Calculated properties

| Compound | Symmetry | System | Method | Remark | Result | measured |
|---|---|---|---|---|---|---|
| YGaO3 | C2/m | - | r²SCAN | - | calculated density 5.489 g/cm^3; average nearest-neighbor distance ⟨d_NN⟩ 2.014 Å; lattice constant a 11.41 Å; lattice parameter b 3.250 Å; unit cell dimension c 6.949 Å; ∠(a, c) of the conventional cell 104.0 deg | - |
| VTaCSi | R3m | - | PBE | - | calculated density 8.677 g/cm^3; average nearest-neighbor distance ⟨d_NN⟩ 2.230 Å; lattice constant a 3.042 Å; unit cell dimension c 19.48 Å; V-site bond length averaged over the 3 nearest neighbours 2.033 Å | - |
| BaAl2HfO6 | Imm2 | - | PBE | - | calculated density 6.867 g/cm^3; average nearest-neighbor distance ⟨d_NN⟩ 2.002 Å; lattice constant a 5.537 Å; lattice parameter b 7.596 Å; unit cell dimension c 5.356 Å; Ba-site bond length averaged over the 5 nearest neighbours 2.597 Å | - |
| Mg3ZnSeTe3 | R3m | - | PBE | - | calculated density 3.978 g/cm^3; average nearest-neighbor distance ⟨d_NN⟩ 2.681 Å; lattice constant a 4.449 Å; unit cell dimension c 43.84 Å; Mg-site bond length averaged over the 4 nearest neighbours 2.756 Å | - |
| ZrSi3C2Ge2 | P3m1 | - | rev-vdW-DF2 | - | calculated density 4.708 g/cm^3; average nearest-neighbor distance ⟨d_NN⟩ 2.174 Å; lattice constant a 3.103 Å; unit cell dimension c 29.17 Å; Zr-site bond distance averaged over the first neighbor shell 2.917 Å | - |
| Ba2SnTiO6 | Fm-3m | -1% axial strain in the [110] direction | PBEsol | - | calculated density 6.708 g/cm^3; average nearest-neighbor distance ⟨d_NN⟩ 2.156 Å; minimum first-shell distance around Sn 2.074 Å; longest center-to-vertex distance in the Sn coordination polyhedron 2.087 Å; mean transverse normal strain 0.240 % | - |
| W | Fm-3m | - | PBEsol | - | calculated density 19.07 g/cm^3; average nearest-neighbor distance ⟨d_NN⟩ 2.829 Å; lattice constant a 4.000 Å; W-site bond length averaged over the 12 nearest neighbours 2.829 Å | W (cubic, Im-3m): density = 19.3 g/cm³; W (γ (fcc, A1), Fm-3m): a = 4.13 Å (film, 298 K) |
| Sr3W2O9 | R-3c | - | LDA | - | calculated density 7.315 g/cm^3; average nearest-neighbor distance ⟨d_NN⟩ 2.041 Å; lattice constant a 9.591 Å; unit cell dimension c 13.24 Å; Sr-site bond length averaged over the 12 nearest neighbours 2.753 Å | - |
| BaAg2As2 | I4/mmm | - | PBE | - | calculated density 6.925 g/cm^3; average nearest-neighbor distance ⟨d_NN⟩ 2.868 Å; lattice constant a 4.594 Å; unit cell dimension c 11.43 Å; Ag-site bond length averaged over the 4 nearest neighbours 2.760 Å | a = 4.603, c = 10.867 Å (295 K, diffraction) |
| Pb2Sn2N3F3 | Pmmm | - | PBE | - | calculated density 8.156 g/cm^3; average nearest-neighbor distance ⟨d_NN⟩ 2.280 Å; lattice constant a 3.964 Å; lattice parameter b 4.256 Å; unit cell dimension c 9.061 Å; Sn-site bond length averaged over the 6 nearest neighbours 2.168 Å | - |
| PbSrTi2O6 | P4mm | - | PBE | - | calculated density 6.397 g/cm^3; average nearest-neighbor distance ⟨d_NN⟩ 2.048 Å; lattice constant a 3.928 Å; Pb-site bond length averaged over the 12 nearest neighbours 2.844 Å | - |
| Heusler CuRh2Sn | Fm-3m | - | PBE | - | calculated density 10.72 g/cm^3; average nearest-neighbor distance ⟨d_NN⟩ 2.692 Å; lattice constant a 6.218 Å; Cu-site bond length averaged over the 8 nearest neighbours 2.692 Å | a = 6.146 Å (L21 Heusler, powder, 298 K) |
| Mo | Fm-3m | - | PBEsol | doubtful | calculated density 10.24 g/cm^3 | Mo (bcc, Im-3m): density = 10.2 g/cm³ (298 K) |
| Sc2TaNbO8 | C2 | - | PBE | - | calculated density 6.019 g/cm^3; average nearest-neighbor distance ⟨d_NN⟩ 1.946 Å; lattice constant a 6.827 Å; lattice parameter b 10.73 Å; unit cell dimension c 4.972 Å; ∠(a, c) of the conventional cell 131.9 deg | - |
| Nb2RuNiSi2 | R-3m | - | PBEsol | - | calculated density 6.926 g/cm^3; average nearest-neighbor distance ⟨d_NN⟩ 2.464 Å; lattice constant a 3.927 Å; unit cell dimension c 21.64 Å; Ru-site bond length averaged over the 6 nearest neighbours 2.508 Å | - |
| Ti4IrAg3 | P4/mmm | - | PBEsol | - | calculated density 9.065 g/cm^3; average nearest-neighbor distance ⟨d_NN⟩ 2.714 Å; lattice constant a 6.643 Å; unit cell dimension c 2.936 Å; Ag-site bond length averaged over the 14 nearest neighbours 2.974 Å | - |
| NiAs2O6 | P-31m | - | PBE | - | calculated density 5.536 g/cm^3; average nearest-neighbor distance ⟨d_NN⟩ 1.893 Å; lattice constant a 4.851 Å; unit cell dimension c 4.482 Å; Ni-site bond length averaged over the 6 nearest neighbours 2.130 Å | a = 4.758, c = 4.435 Å (neutron powder diffraction) |
| Cs2HfBr3I3 | R3m | - | r²SCAN | - | calculated density 4.702 g/cm^3; average nearest-neighbor distance ⟨d_NN⟩ 3.002 Å; lattice constant a 8.149 Å; unit cell dimension c 19.62 Å; Hf-site bond length averaged over the 6 nearest neighbours 2.730 Å | - |
| SnZnO2 | P3m1 | - | PBEsol | - | calculated density 5.949 g/cm^3; average nearest-neighbor distance ⟨d_NN⟩ 2.051 Å; lattice constant a 3.300 Å; unit cell dimension c 6.393 Å; Sn-site bond length averaged over the 4 nearest neighbours 2.361 Å | - |
| LuVMo2 | P2/m | - | PBEsol | - | calculated density 10.49 g/cm^3; average nearest-neighbor distance ⟨d_NN⟩ 2.649 Å; lattice constant a 2.846 Å; lattice parameter b 4.250 Å; unit cell dimension c 5.544 Å; ∠(a, c) of the conventional cell 99.47 deg | - |
| In4Ga2N3As3 | Cm | - | PBEsol | - | calculated density 6.183 g/cm^3; average nearest-neighbor distance ⟨d_NN⟩ 2.216 Å; lattice constant a 16.73 Å; lattice parameter b 3.669 Å; unit cell dimension c 7.792 Å; ∠(a, c) of the conventional cell 103.6 deg | - |
| CsVI3 | P6_3/mmc | AFM stacking of FM (0001) layers | r²SCAN | - | calculated density 4.679 g/cm^3; average nearest-neighbor distance ⟨d_NN⟩ 3.112 Å | - |
| alpha-quartz SiO2 | - | - | PBEsol | - | calculated density 2.592 g/cm^3; average nearest-neighbor distance ⟨d_NN⟩ 1.619 Å; lattice constant a 4.950 Å; unit cell dimension c 5.442 Å; shortest interatomic distance involving Si 1.619 Å | density = 2.65 g/cm³ (α-quartz (low quartz)), a = 4.9, c = 5.4 Å (quartz, single crystal) |
| 2H-WS2 | P63/mmc | - | rev-vdW-DF2 | - | calculated density 7.631 g/cm^3; average nearest-neighbor distance ⟨d_NN⟩ 2.416 Å; lattice constant a 3.170 Å; unit cell dimension c 12.40 Å; S-site bond length averaged over the 3 nearest neighbours 2.416 Å | density = 7.5 g/cm³ (tungstenite, hexagonal, 283 K), a = 3.18 Å (tungstenite) |